Calculated properties

ordered InSe0.5S0.5, isolated sheet, +1.2% biaxial strain in its plane by r2SCAN+D4 (remark: doubtful) -> conduction band minimum below the vacuum level 4.39 eV
rhombohedral Sr4GeSeTe4 (R3m) by MACE-MPA-0 (machine-learned potential) -> volume 34.5 A^3/atom
monoclinic manganese selenophosphate (MnPSe3) (C2/m), on the lattice of MnPTe3 by LDA -> maximum site-projected spin moment 2.764 μB; vs experiment: unstrained MnPSe3 (layered rhombohedral, R-3): ordered moment 4.666 μB (powder, for Mn, 15 K, neutron magnetic PDF)
orthorhombic ditantalum pentoxide (Ta2O5) (Pmmn), -0.75% biaxial strain in the (100) plane by PBE -> volume 14.0 A^3/atom; vs experiment: unstrained Ta2O5 (Pmmm): volume 12.73 Å³/atom (diffraction)